{"formula": "wurtzite zinc(II) oxide", "xc": "WC", "average volume per atom [Å³/atom]": 11.9, "observed": "volume = 11.90 Å³/atom (293 K, diffraction)"}
{"formula": "GaNi", "sg": "#221", "case": "constrained to the RuGa lattice", "xc": "DFT (r2SCAN)", "magnetization M [μB/atom]": 0.00}